Calculated properties

Calculations on Ba₄MnCrO₁₀C₂ in C2 with r2SCAN+U+rVV10 yield an atomic volume of 14 A^3/atom. Calculations on CaPtC₂N₂ in Imma with PBE yield an atomic volume of 17 A^3/atom. Calculations on MnSrN₂ in I-42d with r2SCAN yield an atomic volume of 14 A^3/atom. With r2SCAN, we obtain for NbAg₂RbS₄ in C2 an atomic volume of 29 A^3/atom. Calculations on TlKO in C2/m with rev-vdW-DF2 yield an atomic volume of 23 A^3/atom. Measurements on it find a volume of 23.41 Å³/atom (diffraction). Calculations on TaNiLiO₄ in Imma with r2SCAN+U yield an atomic volume of 11 A^3/atom. With r2SCAN+D3, we obtain for C in Fmmm an atomic volume of 9 A^3/atom. As measured, it has a volume of 8.74 Å³/atom (diffraction). Calculations on Co₂Li₃O₅ in P-1 with r2SCAN+U yield an atomic volume of 8 A^3/atom.